Calculated properties

| formula | symmetry | case | theory | theoretical Eg (direct) [eV] | experiment |
|---|---|---|---|---|---|
| SnB2TiO6 | R-3 | +1.6% biaxial strain in the (11-20) plane | HSE06 | 3.374 | - |
| Cd2SSe | P-4m2 | +1.5% biaxial strain in the (110) plane | GW (G₀W₀@HSE06) | 1.909 | - |
| rhombohedral CdZnSSe | R3m, No. 160 | - | r2SCANh | 1.851 | Cd0.5Zn0.5S0.5Se0.5 (wurtzite, P63mc): band gap 2.43 eV (film, 300 K, optical transmission) |
| InGa2Al3As6 | P3m1 | +3% biaxial strain in the (0001) plane | DD-r2SCANH | 1.128 | - |
| rhombohedral Ca2AsPS6 | R3, No. 146 | under biaxial strain of +1% in the (0001) plane | rev-vdW-DF2 | 2.479 | - |
| monoclinic YScIn2N4 | P2/m, No. 10 | under biaxial strain of -1.2% in the (001) plane | HSE06 | 3.248 | - |
| trigonal Ba3SrTa2O9 | P-3m1, No. 164 | - | r2SCAN | 4.064 | - |
| trigonal CdZnTe2 | P3m1, No. 156 | - | PBEsol | 0.733 | - |